Computed values

- CoNi₂Ga₃ [P4/mmm]: r2SCAN+rVV10 density of electronic states g(E) within roughly 0.2 eV on either side of the Fermi level 0.475 states/eV per atom
- CaCuNiGa₂ [I4̄m2]: DFT-r2SCAN cell volume per atom 17.2 Å³/atom
- ZnInAlTe₄ [I4̄]: PET-MAD-S 1.6 (machine-learned potential) GH 18.91 GPa, E_VRH 46.67 GPa, C11 44.82 GPa, C12 17.98 GPa, C13 23.12 GPa, C33 45.98 GPa
- BaMgTe₂ [Cmcm]: DFT-HSE06 theoretical lowest direct band-gap energy E_dir 2.457 eV
- Ni₂GaZn [P6₃/mmc]: DFT-r2SCAN crystal density 8.252 g/cc, avg. NN distance rNN 2.399 Å, lattice constant a 3.991 Å, lattice constant c 7.366 Å, average distance from the Zn site to its 8 nearest neighbors 2.573 Å
- HfTa₂WO₁₀ [P4mm], +1.8% [110]/[001] shear strain: CHGNet 0.3.0 (machine-learned potential) lowest q = 0 optical phonon frequency ν_opt (minus sign if imaginary) 23.88 1/cm
- MgCu₂ZrTe₄ [I4̄2m]: r2SCAN+rVV10 mh* (harmonic average over directions) 0.997 m₀
- ZrMnCoSi [F4̄3m]: DFT-PBEsol max. Γ phonon freq. (computed cell) 338.7 1/cm
- ordered Mg₀.₆₂₅Cd₀.₁₂₅Zn₀.₂₅O [P4/mmm]: evGW@r2SCAN theoretical VBM–CBM gap 3.11 eV
- BaRuCuGe₂ [I4̄m2]: DFT-HSE06 bulk elastic modulus 62 GPa
- Ta2WNbP4 [P-6m2]: SevenNet-l3i5 (machine-learned potential) GH 113.9 GPa, E_VRH 292.5 GPa, C11 300.4 GPa, C12 132.8 GPa, C13 193.2 GPa, C33 495.3 GPa
- LiIn2BiS2 [I-4m2]: PET-OMat-S (machine-learned potential) C44 18.39 GPa, polycrystalline Poisson's ratio ν (Hill average) 0.326, longitudinal sound speed in the polycrystalline material 3.075 km s⁻¹, transverse elastic wave velocity in the polycrystal 1.561 km s⁻¹, θD^el 170.8 K
- Sr2Si3Al [P-6m2], on the lattice of Sr2Ga3Al: DFT-PBEsol basal-plane ρe-ph at 300 K 37.19 uOhm cm, c-axis electron-phonon resistivity at 300 K 124.0 uOhm cm, λep 0.818, average distance an electron travels between collisions at 300 K 3.727 nm
- hexagonal-diamond Ge [P63/mmc], +1% uniaxial strain along [1-100]: MACE-MPA-0 (machine-learned potential) cell volume per atom 23.7 Å³/atom [measured: unstrained Ge (Fd-3m): volume = 22.64 Å³/atom (298 K, diffraction)]
- CaVZnF₆ [P312], biaxial ε∥ = +2.4%, (0001) plane: DFT-HSE06 theoretical VBM–CBM gap 2.89 eV
- Cs₂Rb₂TeHI [Imm2]: PET-MAD-S 1.6+D3(BJ) (machine-learned potential) cell volume per atom 42.8 Å³/atom
- CuCdZnO₃ [P3̄m1]: PBEsol+SOC magnetization M 0.17 μB per atom
- Mn₇Al₂ [P3̄m1]: HSE03 density of electronic states g(E) within roughly 0.2 eV on either side of the Fermi level 0.430 states/eV per atom, spin polarization near EF -45.31 %, highest spin magnetic moment among all atomic sites 4.378 μ_B
- Al₃N₂As [P3m1]: PET-OMAD-S (machine-learned potential) cell volume per atom 13.8 Å³/atom
- RuP₄ [C222₁]: DFT-PBEsol transverse elastic wave velocity in the polycrystal 4.758 km s⁻¹, θD^el 632.4 K
- InGaN2 [Cm]: GFN1-xTB (tight binding) energy relative to the composition-weighted average of InN and GaN in their P63mc forms -55.49 meV/atom
- Li₃NbO₄ [I4/mmm]: HISS+SOC theoretical lowest direct band-gap energy E_dir 3.454 eV
- SrMg₅As₄ [P3̄m1]: PET-OMat-S+D3(BJ) (machine-learned potential) C44 36.50 GPa, polycrystalline Poisson's ratio ν (Hill average) 0.255, longitudinal sound speed in the polycrystalline material 5.091 km s⁻¹, transverse elastic wave velocity in the polycrystal 2.918 km s⁻¹, θD^el 342.4 K
- Ta2GeSi3 [Cm]: DFT-PBEsol enthalpy of formation -0.44 eV/atom
- Ba₂Cd₂O₂SeTe [P3m1]: SOGGA (remark: doubtful: it includes the strain energy of another functional's geometry) enthalpy of formation -1.58 eV/atom
- ordered Hg₀.₇₅Zn₀.₂₅Se₀.₅Te₀.₅ [R3m]: PET-OMat-S (machine-learned potential) GH 14.67 GPa, E_VRH 39.08 GPa, C11 62.36 GPa, C12 28.14 GPa, C13 24.65 GPa, C33 69.02 GPa
- RuNi₃Al₄ [P4/mmm]: OFR2 enthalpy of formation -0.67 eV/atom
- Ba₂Mg₃Ge [R3̄m]: DFT-r2SCAN density of electronic states g(E) within roughly 0.2 eV on either side of the Fermi level 0.665 states/eV per atom
- Rb₂PbZnF₆ [Fm3̄m]: PET-MAD-S 1.6+D3(BJ) (machine-learned potential) cell volume per atom 17.2 Å³/atom
- Ba₂Lu₂O₅ [P4/mmm], external pressure of 12 GPa: DFT-HSE06 theoretical VBM–CBM gap 3.51 eV
- ordered LuInSe₂.₅S₀.₅ [Cm]: rVV10 lowest q = 0 optical phonon frequency ν_opt (minus sign if imaginary) 27.40 1/cm
- Nb6PdPt [Pm-3]: DFT-r2SCAN longitudinal sound speed in the polycrystalline material 5.589 km s⁻¹, transverse elastic wave velocity in the polycrystal 2.887 km s⁻¹, θD^el 372.3 K